Computed values

ilmenite nickel titanate [R-3] by PBE0 -> local spin moment on Ni 1.71 μ_B [experiment: ordered moment = 2.2 μB (trigonal, for Ni, 4.2 K)]
L12 FeNi₃ by r2SCAN -> local spin moment on Ni 0.82 μ_B [experiment: ordered moment = 0.62 μB (for Ni, neutron diffraction)]
Ni₃₁Si₁₂ [P321] by optB86b-vdW -> local spin moment on Ni 0.00 μ_B
polydymite (trinickel tetrasulfide) by vdW-DF2 -> local spin moment on Ni 0.00 μ_B
kagome-staircase nickel orthovanadate by BLYP -> local spin moment on Ni 1.50 μ_B [experiment: ordered moment = 2.28 μB (single crystal, for Ni, 0.1 K, single-crystal neutron diffraction)]
Heusler Ni₂HfAl [Fm-3m] by revPBE -> local spin moment on Ni 0.00 μ_B
NiTa2O6 [P42/mnm] by r2SCAN+rVV10 -> local spin moment on Ni 1.65 μ_B [experiment: ordered moment = 1.93 μB (tri-rutile, for Ni, 2 K, neutron powder diffraction)]
Ni₂TiIn [Fm-3m] by BEEF-vdW -> local spin moment on Ni 0.00 μ_B, local spin moment on Ti 0.00 μ_B
pyrite-type nickel disulfide [Pa-3] by AM05 -> local spin moment on Ni 0.00 μ_B [experiment: ordered moment = 1.205 μB (for Ni, 1.5 K, time-of-flight neutron powder diffraction)]
CdCl2-type nickel iodide by r2SCAN0 -> local spin moment on Ni 1.64 μ_B [experiment: ordered moment = 1.6 μB (for Ni, at 4.2 K)]
LaNi₁₂B₆ [Cmc2₁] by vdW-DF3-opt2 -> local spin moment on Ni 0.00 μ_B
gaspéite (nickel carbonate) by r2SCANh -> local spin moment on Ni 1.72 μ_B [experiment: ordered moment = 1.9 μB (for Ni, at 4.5 K, by neutron diffraction, on a powder)]